DFT results

Calculations on Ti2FePt (space group P4/mmm) with mBEEF yield a volume of 13.8 Å³ per atom.
Measurements on BaSe (Fm-3m) find a volume of 35.94 Å³/atom (diffraction). Calculations on BaSe (barium selenide) (space group P6₃/mmc) with DFT-r2SCAN yield a volume of 36.6 Å³ per atom.
Measurements on unstrained InTe (Fm-3m) find a volume of 29.22 Å³/atom (diffraction). With DFT-HSE06, we obtain for tetragonal indium monotelluride (-0.8% biaxial strain in the (100) plane) a volume of 32.7 Å³ per atom.
Measurements on unstrained CuH (P63mc) find a volume of 8.36 Å³/atom (diffraction). With DFT (LDA), we obtain for wurtzite copper hydride (+2.4% biaxial strain in the (0001) plane) a volume of 7.6 Å³ per atom.
Calculations on InLa₆Se₈ (space group Fm-3m) with DFT-r2SCAN yield a volume of 30.1 Å³ per atom.
Calculations on AsB₂Bi (space group R3m) (-2% uniaxial strain along [11-20]) with DFT-PBEsol yield a volume of 16.6 Å³ per atom.
With DFT-r2SCAN, we obtain for Ni₃Ti₂V (space group R-3m) (+1% uniaxial strain along [1-100]) a volume of 13.0 Å³ per atom.
Calculations on Al₅W (space group R32) with DFT-PBEsol yield a volume of 15.1 Å³ per atom.
With MACE-MPA-0 (machine-learned potential), we obtain for NaRhSe₂ (space group R-3m) a volume of 21.1 Å³ per atom.
Calculations on GaIn₂S (space group Cmcm) (-2% biaxial strain in the (010) plane) with DFT-HSE06 yield a volume of 21.9 Å³ per atom.
With MACE-MPA-0+D3(BJ) (machine-learned potential), we obtain for LaLuS₃ (space group Pnma) a volume of 23.4 Å³ per atom.
Calculations on SSe₂ (space group P2₁) (-3.6% biaxial strain in the (001) plane) with rev-vdW-DF2 (remark: doubtful: it relaxed to a cell whose proportions differ from the given one's by over 8%) yield a volume of 24.1 Å³ per atom.
With MACE-MPA-0 (machine-learned potential), we obtain for TaNbO5 (space group Immm) a volume of 14.3 Å³ per atom.
Calculations on Cd₅HgSe₃Te₃ (space group Pm) with r²SCAN-L yield a volume of 32.5 Å³ per atom.
With DFT-r2SCAN, we obtain for BaCa2GaO4F (space group I4/mcm) (-2% biaxial strain in the (001) plane) a volume of 13.3 Å³ per atom.
In the lab, Ga2Se2Te (I41md) shows a volume of 28.26 Å³/atom (diffraction). Calculations on Ga₂Se₂Te (space group R3m) with r²SCAN+rVV10 yield a volume of 23.6 Å³ per atom.
With MACE-MPA-0 (machine-learned potential), we obtain for MgMo₂N₄Zn (space group P-3m1) a volume of 10.0 Å³ per atom.
Calculations on AsNiZn (space group F-43m) with optB88-vdW yield a volume of 15.5 Å³ per atom.
With DFT-PBEsol, we obtain for CuZn₅ (space group Cmmm) a volume of 13.3 Å³ per atom.
As measured, C28H24N2O4S4 (P-1) at ambient pressure has a volume of 10.78 Å³/atom (296 K, diffraction). Calculations on C₂₈H₂₄N₂O₄S₄ (space group P-1) (at 3 GPa) with SevenNet-l3i5+D3(BJ) (machine-learned potential) yield a volume of 8.6 Å³ per atom.
With DFT-HSE06, we obtain for BiIn₅Ni₂Pd₂ (space group P3m1) a volume of 19.6 Å³ per atom.
Experiment gives Sr2IrO4 (I41/acd) a volume of 13.89 Å³/atom (diffraction). Calculations on Sr₂IrO₄ (distrontium iridium tetroxide) (space group P4/mmm) with DFT-PBEsol yield a volume of 16.0 Å³ per atom.
With vdW-DF-cx, we obtain for Ir₄SiZn₃ (space group I4/mmm) a volume of 13.3 Å³ per atom.
With DFT-PBEsol, we obtain for Co₄Ga₃Pb (space group R-3m) a volume of 13.1 Å³ per atom.
With DFT-r2SCAN, we obtain for I₄KNa₃ (space group Cmmm) a volume of 36.3 Å³ per atom.
Calculations on GeO₄W (space group P4/mmm) (at 6 GPa) with DFT-r2SCAN yield a volume of 9.4 Å³ per atom.
Measurements on LiKSO4 (P63) find a volume of 14.12 Å³/atom (diffraction). Calculations on LiKSO4 (space group I-4) with MACE-MPA-0 (machine-learned potential) yield a volume of 16.6 Å³ per atom.
Calculations on Ga₄HgInSe₈ (space group P-42m) with DFT-r2SCAN yield a volume of 26.7 Å³ per atom.
In the lab, Al5Mo (R-3c) shows a volume of 15.47 Å³/atom (diffraction). With EAM (force field), we obtain for Al₅Mo (space group R-3c) (remark: doubtful: it relaxed to a cell whose proportions differ from the given one's by over 8%) a volume of 17.0 Å³ per atom.
Calculations on Mn4GaAl3 (space group Pmmm) (no spin) with DFT-r2SCAN yield a volume of 12.0 Å³ per atom.
With mBEEF, we obtain for AlTaTi₂ (space group P4/mmm) a volume of 16.5 Å³ per atom.
Calculations on Zr2Nb3Fe (space group P63/mmc) with DFT-PBE yield a volume of 18.9 Å³ per atom.